We ran HSE12s on Cs2CdSbH [P21/m, monoclinic] and found that its theoretical bandgap is 1.92 eV.
When CuScTe2 [I-42d, tetragonal] is calculated with HSEsol, the theoretical bandgap is 1.86 eV.
When RbH2I [Pmmn] is calculated with rev-vdW-DF2, the theoretical bandgap is 4.33 eV.
We ran DFT-PBEsol on Rh5Ag [Cmmm, orthorhombic] and found that its theoretical bandgap is 0.00 eV.
When Ta2O5 (tantalum pentoxide) [I4/mmm, tetragonal] is calculated with vdW-DF3-opt2, the theoretical bandgap is 1.44 eV. When Ta2O5 (phase not stated) is measured, the band gap is 3.9 eV.
When PdO2F2 [P-1, triclinic] is calculated with MS1, the theoretical bandgap is 1.47 eV.
When Cu2GeSe3 (copper germanium selenide) [Cc, monoclinic] is calculated with r2SCAN0 (remark: doubtful), the theoretical bandgap is 1.17 eV. In experiments on it, the band gap is 0.81 eV (300 K, optical absorption edge).
We ran DFT-HSE06 on Mn4HgO5 [I4/m] (spins ferromagnetic) and found that its theoretical bandgap is 0.00 eV.
We ran DFT-HSE06 on CaIrO3-type magnesium metagermanate and found that its theoretical bandgap is 4.81 eV. In experiments on MgGeO3 (Pbca), the optical gap is 5.68 eV (polycrystal, 295 K, diffuse reflectance).
When FePd (iron palladium) [Pm-3m, cubic] is calculated with SCAN (remark: not the ground state), the theoretical bandgap is 0.00 eV.
We ran TASK on ordered Zn0.5Mg0.5Se [Pmc21, orthorhombic] and found that its theoretical bandgap is 3.65 eV.
We ran DSH on Sc2VAsO8 [I-4, tetragonal] (-1% uniaxial strain parallel to [001]) and found that its theoretical bandgap is 5.33 eV.